Sb₂Se₃ (space group Pnnm) by PBE+D3 → mean atomic volume 27.5 Å^3/atom [experiment: Sb2Se3 (Pnma): volume 27.09 Å³/atom (diffraction)]